Relaxed structures from a DFT study of As on O's site in Al2O3 (R-3c)

They can include metastable forms and reference structures, such as a clean host or a free molecule. Learned potentials proposed many of the starting structures, and made any amorphous part.

A periodic cell (Al32AsO47, charge +4, net moment 1 μB), relaxed in HSE06:
80
Lattice="-4.7595 -8.2436 0 -9.5189 0 0 -4.7595 -2.7479 -8.6638" pbc="T T T"
Al -14.251 -8.24 -8.43
Al -9.491 -8.171 -8.422
Al -11.861 -4.183 -8.419
Al -7.195 -4.11 -8.405
Al -4.743 -2.736 -8.3
O -8.55 -9.562 -7.682
O -6.231 -5.487 -7.652
O -13.53 -4.264 -7.665
O -13.354 -9.623 -7.59
O -15.915 -8.301 -7.638
O -11.148 -8.341 -7.638
O -13.537 -6.756 -7.596
O -11.199 -2.644 -7.586
O -6.416 -2.629 -7.647
O -8.786 -6.743 -7.549
O -10.967 -5.502 -7.545
O -8.797 -4.23 -7.542
Al -11.887 -6.893 -6.742
Al -7.131 -6.815 -6.748
Al -9.524 -2.744 -6.733
Al -16.566 -9.476 -6.417
Al -11.899 -9.64 -6.303
Al -14.272 -5.537 -6.32
Al -9.526 -5.5 -6.132
As -4.451 -2.759 -5.574
O -15.04 -9.742 -5.461
O -12.612 -8.135 -5.453
O -15.216 -6.876 -5.463
O -10.315 -9.666 -5.358
O -7.886 -8.195 -5.434
O -10.45 -6.886 -5.382
O -12.641 -5.566 -5.421
O -7.854 -5.616 -5.392
O -5.526 -4.126 -5.423
O -10.294 -4.002 -5.386
O -8.057 -2.756 -5.423
Al -14.278 -8.249 -4.706
Al -9.51 -8.242 -4.522
Al -7.133 -4.105 -4.536
Al -11.851 -4.236 -4.442
Al -11.883 -6.921 -4.102
Al -7.133 -6.856 -4.104
Al -9.529 -2.765 -4.111
O -6.212 -8.244 -3.302
O -13.545 -6.999 -3.302
O -8.781 -6.998 -3.253
O -8.595 -4.126 -3.258
O -11.193 -2.851 -3.252
O -8.802 -1.27 -3.305
O -10.995 -8.256 -3.188
O -11.166 -5.425 -3.222
O -6.395 -5.41 -3.202
O -3.811 -4.15 -3.192
O -6.416 -2.875 -3.197
O -4.02 -1.259 -3.196
Al -4.753 -2.761 -2.546
Al -4.727 -5.562 -2.446
Al -9.499 -5.507 -2.426
Al -7.2 -1.394 -2.448
Al -2.351 -1.32 -2.437
Al -14.28 -8.254 -2.163
Al -9.501 -8.198 -1.913
Al -11.857 -4.16 -1.885
Al -7.186 -4.144 -1.926
O -5.434 -4.131 -1.159
O -3.217 -2.651 -1.159
O -7.854 -8.373 -1.088
O -10.23 -6.76 -1.08
O -12.836 -5.493 -1.105
O -8.063 -5.501 -1.091
O -10.228 -4.238 -1.108
O -7.853 -2.629 -1.101
O -5.613 -1.464 -1.144
O -12.735 -8.348 -1.024
O -5.433 -6.871 -1.021
O -10.372 -1.289 -1.034
Al -7.184 -6.857 -0.257
Al -11.861 -6.825 -0.314
Al -9.498 -2.802 -0.274
Al -4.756 -2.741 -0.018

A periodic cell (Al32AsO47, charge +3), relaxed in HSE06 with forces of up to 0.14 eV/Å left:
80
Lattice="-4.7595 -8.2436 0 -9.5189 0 0 -4.7595 -2.7479 -8.6638" pbc="T T T"
Al -9.497 -8.156 -8.451
Al -14.248 -8.248 -8.431
Al -11.855 -4.188 -8.448
Al -7.19 -4.119 -8.43
Al -4.709 -2.729 -8.016
O -8.499 -9.477 -7.718
O -13.51 -4.359 -7.718
O -6.468 -2.625 -7.671
O -13.358 -9.621 -7.586
O -15.893 -8.298 -7.627
O -11.142 -8.343 -7.629
O -13.537 -6.784 -7.597
O -8.785 -6.735 -7.557
O -10.965 -5.504 -7.553
O -6.236 -5.494 -7.649
O -8.796 -4.228 -7.551
O -11.204 -2.648 -7.578
Al -11.89 -6.896 -6.74
Al -7.133 -6.822 -6.748
Al -9.521 -2.744 -6.733
Al -16.558 -9.477 -6.401
Al -11.885 -9.638 -6.286
Al -14.274 -5.556 -6.318
Al -9.53 -5.495 -6.136
As -4.439 -2.772 -5.693
O -15.216 -6.889 -5.452
O -15.027 -9.738 -5.45
O -7.882 -8.184 -5.431
O -12.611 -8.137 -5.441
O -10.445 -6.887 -5.387
O -12.637 -5.583 -5.427
O -7.855 -5.615 -5.396
O -5.494 -4.179 -5.368
O -10.297 -3.995 -5.394
O -8.052 -2.759 -5.421
O -10.324 -9.672 -5.308
Al -14.271 -8.249 -4.665
Al -9.514 -8.256 -4.525
Al -11.917 -4.164 -4.486
Al -7.112 -4.107 -4.547
Al -11.882 -6.896 -4.104
Al -7.135 -6.859 -4.104
Al -9.533 -2.77 -4.11
O -6.206 -8.233 -3.284
O -13.541 -7.009 -3.285
O -8.788 -6.991 -3.259
O -11.169 -5.395 -3.251
O -8.593 -4.131 -3.267
O -8.813 -1.27 -3.288
O -11.002 -8.24 -3.179
O -6.404 -5.415 -3.194
O -3.821 -4.158 -3.185
O -6.42 -2.875 -3.201
O -11.195 -2.843 -3.249
O -4.017 -1.243 -3.187
Al -4.75 -2.756 -2.591
Al -7.205 -1.389 -2.452
Al -4.73 -5.569 -2.445
Al -9.51 -5.501 -2.438
Al -2.345 -1.315 -2.433
Al -14.285 -8.255 -2.081
Al -9.504 -8.194 -1.921
Al -11.857 -4.155 -1.917
Al -7.185 -4.151 -1.936
O -5.439 -4.13 -1.158
O -3.225 -2.651 -1.166
O -7.866 -8.365 -1.097
O -10.235 -6.757 -1.085
O -12.824 -5.482 -1.129
O -8.065 -5.505 -1.094
O -10.232 -4.244 -1.117
O -7.852 -2.644 -1.128
O -5.617 -1.46 -1.146
O -10.412 -1.325 -1.053
O -12.715 -8.358 -1.013
O -5.438 -6.834 -1.023
Al -7.178 -6.863 -0.259
Al -11.868 -6.814 -0.319
Al -9.498 -2.807 -0.291
Al -4.754 -2.738 -0.032

A periodic cell (Al32AsO47, charge +7), relaxed in HSE06 with forces of up to 0.19 eV/Å left:
80
Lattice="-4.7595 -8.2436 0 -9.5189 0 0 -4.7595 -2.7479 -8.6638" pbc="T T T"
Al -11.973 -4.362 -8.604
Al -14.248 -8.254 -8.473
Al -9.581 -8.218 -8.516
Al -7.13 -4.11 -8.266
O -8.566 -9.716 -7.785
O -15.968 -8.344 -7.762
O -11.174 -8.377 -7.62
O -13.562 -6.761 -7.636
O -8.773 -6.819 -7.585
O -10.965 -5.491 -7.62
O -6.154 -5.455 -7.6
O -8.779 -4.276 -7.565
O -13.46 -4.208 -7.586
O -6.447 -2.608 -7.569
O -13.443 -9.643 -7.547
Al -4.804 -2.779 -6.857
Al -11.904 -6.883 -6.807
Al -7.092 -6.755 -6.849
Al -16.783 -9.41 -6.691
Al -9.244 -2.835 -6.654
Al -11.821 -9.577 -6.271
Al -14.242 -5.511 -6.301
Al -9.526 -5.533 -6.298
O -15.203 -9.592 -5.492
O -15.245 -6.896 -5.455
O -10.452 -6.849 -5.45
O -12.627 -5.656 -5.468
O -7.861 -5.648 -5.465
O -5.426 -3.995 -5.471
O -10.218 -3.922 -5.477
O -12.541 -2.622 -5.522
O -10.144 -9.757 -5.442
O -7.882 -8.321 -5.383
O -12.574 -8.138 -5.449
O -8.009 -2.706 -5.369
Al -11.855 -4.273 -4.676
Al -9.639 -8.191 -4.608
Al -14.163 -8.14 -4.649
Al -7.095 -4.156 -4.613
As -11.855 -1.41 -4.371
Al -11.888 -6.873 -4.128
Al -7.174 -6.75 -4.11
Al -4.866 -2.838 -4.114
Al -9.343 -2.81 -4.018
O -3.767 -4.084 -3.366
O -3.809 -1.413 -3.352
O -6.4 -8.361 -3.346
O -10.93 -8.279 -3.274
O -8.795 -7.051 -3.287
O -13.565 -7.006 -3.28
O -6.387 -5.37 -3.305
O -11.159 -5.349 -3.309
O -8.557 -4.198 -3.296
O -6.424 -2.874 -3.278
O -11.121 -2.657 -3.337
O -8.826 -1.224 -3.304
Al -4.772 -5.479 -2.492
Al -7.129 -1.394 -2.497
Al -9.514 -5.507 -2.45
Al -11.936 -4.136 -1.961
Al -2.38 -1.349 -1.992
Al -14.2 -8.25 -1.891
Al -9.562 -8.19 -1.871
Al -7.146 -4.168 -1.943
O -5.514 -6.79 -1.166
O -12.908 -5.444 -1.214
O -10.279 -4.22 -1.189
O -7.928 -2.673 -1.192
O -12.548 -8.394 -1.109
O -10.286 -6.756 -1.106
O -8.09 -5.534 -1.116
O -5.5 -4.231 -1.131
O -5.669 -1.375 -1.083
O -7.935 -8.356 -1.019
O -3.079 -2.675 -1.042
O -10.406 -1.323 -1.033
Al -11.986 -6.766 -0.618
Al -7.138 -6.86 -0.272
Al -9.553 -2.804 -0.296
Al -4.756 -2.777 -0.269

A periodic cell (Al32AsO47, charge +6, net moment 1 μB), relaxed in HSE06 with forces of up to 0.10 eV/Å left:
80
Lattice="-4.7595 -8.2436 0 -9.5189 0 0 -4.7595 -2.7479 -8.6638" pbc="T T T"
Al -7.221 -4.164 -8.455
Al -9.601 -8.212 -8.441
Al -11.953 -4.189 -8.424
O -8.612 -9.664 -7.571
O -13.546 -9.538 -7.563
O -11.239 -8.401 -7.55
O -13.611 -6.919 -7.568
O -8.852 -6.782 -7.58
O -11.007 -5.504 -7.579
O -6.212 -5.501 -7.554
O -8.826 -4.291 -7.581
O -6.563 -2.641 -7.592
O -15.919 -8.348 -7.483
O -13.562 -4.23 -7.502
O -11.205 -2.599 -7.549
Al -4.964 -2.801 -6.852
Al -11.855 -6.856 -6.766
Al -7.245 -6.758 -6.775
Al -9.504 -2.863 -6.759
Al -14.276 -8.221 -6.49
As -16.744 -9.61 -6.32
Al -9.574 -5.532 -6.261
Al -11.87 -9.661 -6.219
Al -14.287 -5.429 -6.205
O -15.041 -9.585 -5.454
O -7.89 -8.164 -5.474
O -10.174 -9.817 -5.444
O -12.795 -8.219 -5.407
O -15.118 -6.967 -5.423
O -10.508 -6.929 -5.417
O -12.646 -5.65 -5.421
O -7.881 -5.662 -5.414
O -10.311 -3.993 -5.433
O -5.461 -3.963 -5.397
O -8.126 -2.746 -5.427
Al -9.58 -8.295 -4.564
Al -7.19 -4.148 -4.578
Al -11.832 -4.301 -4.465
Al -14.323 -8.241 -4.171
Al -11.93 -6.931 -4.065
Al -7.182 -6.867 -4.028
Al -9.533 -2.801 -4.047
Al -4.928 -2.785 -3.94
O -11.04 -8.327 -3.284
O -8.84 -7.063 -3.311
O -6.412 -5.398 -3.289
O -8.631 -4.176 -3.296
O -3.847 -4.126 -3.316
O -11.234 -2.87 -3.341
O -4.061 -1.326 -3.303
O -6.293 -8.232 -3.171
O -11.209 -5.453 -3.239
O -6.533 -2.886 -3.227
O -8.881 -1.322 -3.165
O -13.542 -7.002 -3.149
Al -9.534 -5.561 -2.596
Al -4.795 -5.502 -2.404
Al -7.211 -1.408 -2.371
Al -2.445 -1.414 -2.407
Al -9.567 -8.312 -1.94
Al -11.953 -4.132 -1.898
Al -7.184 -4.14 -1.925
Al -14.353 -8.281 -1.738
O -10.324 -6.802 -1.163
O -8.076 -5.577 -1.191
O -7.946 -8.381 -1.075
O -12.854 -5.499 -1.057
O -5.529 -4.257 -1.102
O -10.289 -4.249 -1.132
O -3.157 -2.664 -1.096
O -5.751 -1.392 -1.072
O -12.688 -8.428 -1.038
O -5.505 -6.771 -1.017
O -7.939 -2.697 -1.028
O -10.52 -1.407 -1.036
Al -11.966 -6.929 -0.416
Al -7.166 -6.905 -0.283
Al -9.598 -2.774 -0.26
Al -4.814 -2.765 -0.265
Al -9.521 -5.545 -0.153

A periodic cell (Al32AsO47, charge +6, net moment 1 μB), relaxed in DD-RSH-CAM:
80
Lattice="-4.7595 -8.2436 0 -9.5189 0 0 -4.7595 -2.7479 -8.6638" pbc="T T T"
Al -7.225 -4.159 -8.458
Al -9.597 -8.21 -8.444
Al -11.96 -4.192 -8.425
O -8.606 -9.657 -7.568
O -13.55 -9.53 -7.556
O -11.237 -8.401 -7.554
O -13.611 -6.922 -7.561
O -8.852 -6.774 -7.583
O -11.007 -5.503 -7.579
O -6.214 -5.499 -7.556
O -8.831 -4.285 -7.582
O -6.563 -2.636 -7.594
O -15.918 -8.336 -7.47
O -13.568 -4.228 -7.502
O -11.208 -2.588 -7.547
Al -11.851 -6.858 -6.766
Al -7.248 -6.747 -6.771
Al -9.51 -2.861 -6.754
Al -4.97 -2.795 -6.848
Al -14.273 -8.215 -6.488
As -16.731 -9.58 -6.349
Al -9.575 -5.531 -6.266
Al -11.876 -9.662 -6.222
Al -14.282 -5.424 -6.203
O -15.047 -9.572 -5.469
O -7.89 -8.164 -5.479
O -10.185 -9.818 -5.441
O -12.798 -8.22 -5.413
O -15.111 -6.965 -5.427
O -10.511 -6.931 -5.42
O -12.641 -5.651 -5.419
O -7.879 -5.663 -5.415
O -10.307 -3.995 -5.427
O -5.458 -3.96 -5.395
O -8.131 -2.748 -5.426
Al -9.581 -8.298 -4.565
Al -7.191 -4.152 -4.574
Al -11.82 -4.313 -4.452
Al -14.325 -8.244 -4.175
Al -11.93 -6.935 -4.068
Al -7.184 -6.868 -4.026
Al -9.529 -2.81 -4.04
Al -4.934 -2.789 -3.933
O -11.039 -8.324 -3.28
O -8.84 -7.067 -3.313
O -6.414 -5.402 -3.286
O -8.628 -4.182 -3.293
O -3.842 -4.126 -3.312
O -11.226 -2.881 -3.33
O -4.068 -1.328 -3.298
O -6.289 -8.236 -3.177
O -13.546 -7.008 -3.156
O -11.202 -5.461 -3.239
O -6.535 -2.892 -3.221
O -8.881 -1.321 -3.173
Al -9.531 -5.568 -2.597
Al -4.794 -5.505 -2.407
Al -7.213 -1.409 -2.373
Al -2.446 -1.417 -2.41
Al -9.567 -8.315 -1.937
Al -11.951 -4.131 -1.891
Al -7.182 -4.142 -1.921
Al -14.356 -8.284 -1.74
O -10.32 -6.801 -1.158
O -8.077 -5.578 -1.188
O -7.943 -8.38 -1.076
O -12.852 -5.504 -1.062
O -10.29 -4.256 -1.121
O -5.525 -4.26 -1.101
O -3.157 -2.66 -1.096
O -5.757 -1.394 -1.073
O -12.692 -8.431 -1.041
O -5.501 -6.773 -1.02
O -7.944 -2.696 -1.028
O -10.522 -1.405 -1.037
Al -11.968 -6.936 -0.433
Al -7.157 -6.904 -0.286
Al -9.607 -2.774 -0.261
Al -4.816 -2.762 -0.265
Al -9.511 -5.548 -0.152

A periodic cell (Al32AsO47, charge +4, net moment 1 μB), relaxed in DD-RSH-CAM:
80
Lattice="-4.7595 -8.2436 0 -9.5189 0 0 -4.7595 -2.7479 -8.6638" pbc="T T T"
Al -14.251 -8.238 -8.432
Al -9.486 -8.171 -8.423
Al -11.864 -4.183 -8.419
Al -7.195 -4.105 -8.407
Al -4.739 -2.734 -8.307
O -8.543 -9.562 -7.701
O -6.231 -5.483 -7.651
O -13.535 -4.264 -7.684
O -6.414 -2.621 -7.664
O -13.351 -9.622 -7.595
O -15.914 -8.301 -7.64
O -11.147 -8.339 -7.641
O -13.541 -6.751 -7.595
O -8.787 -6.739 -7.552
O -11.194 -2.638 -7.589
O -10.965 -5.5 -7.546
O -8.796 -4.231 -7.544
Al -11.888 -6.891 -6.742
Al -7.132 -6.81 -6.75
Al -9.523 -2.745 -6.734
Al -16.556 -9.465 -6.428
Al -11.908 -9.633 -6.31
Al -14.272 -5.536 -6.321
Al -9.527 -5.502 -6.131
As -4.486 -2.756 -5.572
O -15.032 -9.739 -5.469
O -12.617 -8.128 -5.456
O -15.218 -6.876 -5.466
O -10.326 -9.664 -5.363
O -7.884 -8.195 -5.438
O -10.453 -6.885 -5.379
O -12.641 -5.567 -5.415
O -7.857 -5.622 -5.389
O -5.537 -4.124 -5.424
O -10.285 -4.006 -5.378
O -8.055 -2.756 -5.423
Al -14.279 -8.247 -4.706
Al -9.51 -8.245 -4.52
Al -7.14 -4.111 -4.529
Al -11.839 -4.251 -4.429
Al -11.884 -6.927 -4.1
Al -7.133 -6.857 -4.104
Al -9.527 -2.764 -4.111
O -6.21 -8.246 -3.3
O -13.547 -7.003 -3.299
O -8.784 -7.002 -3.253
O -8.591 -4.127 -3.254
O -11.19 -2.856 -3.25
O -8.801 -1.268 -3.304
O -10.994 -8.261 -3.189
O -11.165 -5.427 -3.217
O -6.393 -5.41 -3.201
O -3.803 -4.151 -3.175
O -6.411 -2.882 -3.181
O -4.026 -1.258 -3.177
Al -4.748 -2.763 -2.537
Al -4.723 -5.562 -2.444
Al -9.498 -5.508 -2.424
Al -7.199 -1.399 -2.447
Al -2.354 -1.32 -2.437
Al -14.281 -8.255 -2.166
Al -9.502 -8.2 -1.912
Al -11.856 -4.16 -1.879
Al -7.184 -4.145 -1.923
O -5.429 -4.13 -1.159
O -3.219 -2.649 -1.158
O -7.854 -8.372 -1.089
O -10.23 -6.759 -1.082
O -12.833 -5.493 -1.105
O -8.065 -5.501 -1.091
O -10.226 -4.239 -1.107
O -7.853 -2.63 -1.101
O -5.613 -1.469 -1.143
O -12.737 -8.35 -1.024
O -5.429 -6.874 -1.021
O -10.372 -1.284 -1.034
Al -7.183 -6.857 -0.26
Al -11.862 -6.826 -0.319
Al -9.498 -2.8 -0.275
Al -4.756 -2.739 -0.014

A periodic cell (Al32AsO47, charge +3), relaxed in DD-RSH-CAM with forces of up to 0.14 eV/Å left:
80
Lattice="-4.7595 -8.2436 0 -9.5189 0 0 -4.7595 -2.7479 -8.6638" pbc="T T T"
Al -9.495 -8.154 -8.459
Al -11.858 -4.188 -8.456
Al -14.243 -8.243 -8.432
Al -7.184 -4.112 -8.439
Al -4.691 -2.718 -7.937
O -8.494 -9.474 -7.738
O -13.519 -4.351 -7.74
O -6.452 -2.618 -7.692
O -13.349 -9.619 -7.585
O -15.888 -8.289 -7.632
O -11.139 -8.341 -7.627
O -13.537 -6.775 -7.597
O -8.788 -6.732 -7.561
O -10.967 -5.499 -7.556
O -6.237 -5.49 -7.649
O -8.793 -4.224 -7.556
O -11.205 -2.642 -7.574
Al -7.137 -6.811 -6.753
Al -11.89 -6.893 -6.743
Al -9.519 -2.743 -6.735
Al -16.541 -9.454 -6.418
Al -11.893 -9.63 -6.288
Al -14.279 -5.561 -6.321
Al -9.534 -5.496 -6.131
As -4.454 -2.775 -5.624
O -15.023 -9.735 -5.457
O -15.221 -6.89 -5.455
O -7.884 -8.19 -5.433
O -12.615 -8.13 -5.441
O -10.452 -6.884 -5.387
O -12.643 -5.578 -5.429
O -7.859 -5.624 -5.398
O -5.514 -4.183 -5.382
O -10.29 -3.997 -5.39
O -8.052 -2.758 -5.423
O -10.331 -9.662 -5.311
Al -14.275 -8.249 -4.66
Al -9.517 -8.254 -4.522
Al -11.902 -4.192 -4.465
Al -7.118 -4.114 -4.544
Al -11.885 -6.908 -4.104
Al -7.134 -6.861 -4.104
Al -9.532 -2.771 -4.112
O -6.206 -8.234 -3.285
O -13.541 -7.018 -3.285
O -8.787 -6.996 -3.262
O -11.166 -5.405 -3.25
O -8.59 -4.132 -3.27
O -11.199 -2.853 -3.26
O -8.816 -1.272 -3.287
O -10.997 -8.244 -3.187
O -6.405 -5.411 -3.204
O -3.815 -4.171 -3.16
O -6.414 -2.879 -3.184
O -4.023 -1.241 -3.164
Al -4.743 -2.765 -2.567
Al -7.205 -1.391 -2.457
Al -4.733 -5.581 -2.445
Al -9.507 -5.505 -2.435
Al -2.341 -1.318 -2.438
Al -14.288 -8.259 -2.072
Al -9.499 -8.198 -1.918
Al -11.861 -4.159 -1.909
Al -7.183 -4.148 -1.938
O -5.439 -4.125 -1.155
O -3.234 -2.655 -1.171
O -7.864 -8.364 -1.095
O -10.232 -6.757 -1.087
O -12.82 -5.484 -1.129
O -8.066 -5.502 -1.095
O -10.229 -4.244 -1.12
O -7.853 -2.644 -1.132
O -5.617 -1.461 -1.141
O -10.432 -1.345 -1.081
O -12.704 -8.362 -1.023
O -5.444 -6.814 -1.046
Al -7.17 -6.861 -0.266
Al -11.871 -6.818 -0.334
Al -9.5 -2.799 -0.302
Al -4.755 -2.731 -0.023

A periodic cell (Al32AsO47, charge +7), relaxed in DD-RSH-CAM with forces of up to 0.38 eV/Å left:
80
Lattice="-4.7595 -8.2436 0 -9.5189 0 0 -4.7595 -2.7479 -8.6638" pbc="T T T"
Al -11.982 -4.378 -8.611
Al -14.251 -8.259 -8.466
Al -9.584 -8.215 -8.517
Al -7.125 -4.109 -8.273
O -8.561 -9.71 -7.776
O -15.968 -8.343 -7.75
O -11.177 -8.381 -7.621
O -13.565 -6.759 -7.637
O -8.77 -6.815 -7.588
O -10.962 -5.496 -7.627
O -6.152 -5.451 -7.604
O -8.766 -4.284 -7.564
O -13.464 -4.208 -7.591
O -6.447 -2.61 -7.571
O -13.44 -9.651 -7.543
Al -7.087 -6.741 -6.851
Al -4.807 -2.779 -6.862
Al -11.905 -6.883 -6.809
Al -16.794 -9.389 -6.677
Al -9.216 -2.85 -6.651
Al -11.819 -9.573 -6.271
Al -14.236 -5.507 -6.304
Al -9.523 -5.539 -6.301
O -15.214 -9.577 -5.472
O -12.575 -8.133 -5.452
O -15.245 -6.888 -5.457
O -10.452 -6.853 -5.452
O -12.619 -5.651 -5.474
O -7.858 -5.651 -5.463
O -5.419 -3.99 -5.471
O -10.21 -3.92 -5.483
O -12.532 -2.609 -5.509
O -10.147 -9.757 -5.44
O -7.884 -8.325 -5.365
O -8.006 -2.708 -5.365
Al -14.164 -8.135 -4.653
Al -11.848 -4.272 -4.676
Al -9.642 -8.191 -4.603
Al -7.089 -4.157 -4.604
As -11.852 -1.406 -4.366
Al -11.888 -6.87 -4.136
Al -7.179 -6.75 -4.109
Al -4.861 -2.84 -4.114
Al -9.337 -2.807 -4.015
O -3.766 -4.088 -3.366
O -11.116 -2.651 -3.352
O -3.799 -1.421 -3.361
O -6.41 -8.363 -3.349
O -10.927 -8.279 -3.273
O -13.569 -7.01 -3.286
O -8.802 -7.047 -3.284
O -6.392 -5.371 -3.302
O -11.159 -5.346 -3.312
O -8.554 -4.193 -3.29
O -6.42 -2.877 -3.278
O -8.821 -1.224 -3.303
Al -4.774 -5.487 -2.492
Al -7.124 -1.395 -2.499
Al -9.517 -5.499 -2.447
Al -11.943 -4.142 -1.961
Al -2.388 -1.349 -2
Al -14.198 -8.255 -1.891
Al -9.569 -8.18 -1.862
Al -7.147 -4.171 -1.941
O -5.511 -6.794 -1.162
O -12.911 -5.45 -1.218
O -10.285 -4.222 -1.19
O -7.929 -2.679 -1.192
O -12.551 -8.394 -1.111
O -10.296 -6.752 -1.102
O -8.098 -5.537 -1.111
O -5.5 -4.237 -1.13
O -3.083 -2.673 -1.053
O -5.674 -1.374 -1.081
O -7.935 -8.359 -1.024
O -10.415 -1.329 -1.043
Al -11.996 -6.766 -0.614
Al -7.137 -6.862 -0.275
Al -9.56 -2.809 -0.302
Al -4.757 -2.777 -0.274

A periodic cell (Al32AsO47, charge +3), relaxed in r2SCAN with forces of up to 0.13 eV/Å left:
80
Lattice="-4.7595 -8.2436 0 -9.5189 0 0 -4.7595 -2.7479 -8.6638" pbc="T T T"
Al -9.501 -8.152 -8.462
Al -11.857 -4.187 -8.458
Al -14.245 -8.248 -8.433
Al -7.184 -4.116 -8.437
Al -4.692 -2.723 -7.913
O -8.502 -9.469 -7.722
O -6.238 -5.494 -7.655
O -13.516 -4.357 -7.721
O -6.452 -2.625 -7.669
O -13.354 -9.623 -7.585
O -15.891 -8.292 -7.632
O -11.14 -8.343 -7.629
O -13.534 -6.783 -7.601
O -8.786 -6.736 -7.56
O -10.969 -5.501 -7.555
O -8.792 -4.223 -7.555
O -11.208 -2.649 -7.58
Al -7.134 -6.82 -6.753
Al -11.89 -6.894 -6.743
Al -9.521 -2.744 -6.734
Al -16.558 -9.47 -6.411
Al -11.887 -9.638 -6.284
Al -14.274 -5.562 -6.324
Al -9.531 -5.495 -6.138
As -4.409 -2.776 -5.614
O -15.217 -6.89 -5.454
O -15.032 -9.738 -5.45
O -7.886 -8.189 -5.429
O -12.612 -8.138 -5.439
O -10.446 -6.885 -5.391
O -12.641 -5.579 -5.431
O -7.855 -5.615 -5.401
O -5.506 -4.19 -5.383
O -10.299 -3.996 -5.398
O -8.054 -2.758 -5.423
O -10.326 -9.66 -5.307
Al -14.274 -8.25 -4.656
Al -9.515 -8.249 -4.52
Al -11.912 -4.178 -4.475
Al -7.113 -4.105 -4.548
Al -11.884 -6.901 -4.104
Al -7.134 -6.859 -4.106
Al -9.534 -2.769 -4.112
O -6.207 -8.231 -3.286
O -13.539 -7.014 -3.286
O -8.783 -6.988 -3.259
O -8.596 -4.129 -3.271
O -11.2 -2.847 -3.257
O -8.817 -1.272 -3.288
O -10.999 -8.238 -3.181
O -11.165 -5.406 -3.249
O -6.407 -5.411 -3.204
O -3.823 -4.171 -3.178
O -6.419 -2.872 -3.204
O -4.018 -1.24 -3.182
Al -4.748 -2.762 -2.58
Al -7.206 -1.384 -2.458
Al -4.738 -5.58 -2.448
Al -9.508 -5.502 -2.437
Al -2.338 -1.317 -2.437
Al -14.287 -8.257 -2.064
Al -9.5 -8.193 -1.919
Al -11.859 -4.16 -1.916
Al -7.187 -4.15 -1.94
O -5.445 -4.124 -1.157
O -3.231 -2.657 -1.17
O -7.864 -8.363 -1.094
O -10.232 -6.757 -1.085
O -12.824 -5.483 -1.128
O -8.063 -5.504 -1.095
O -10.233 -4.246 -1.121
O -7.855 -2.644 -1.131
O -5.616 -1.455 -1.142
O -10.427 -1.347 -1.079
O -12.702 -8.358 -1.025
O -5.449 -6.813 -1.047
Al -7.171 -6.86 -0.263
Al -11.868 -6.816 -0.328
Al -9.503 -2.805 -0.3
Al -4.755 -2.733 -0.029
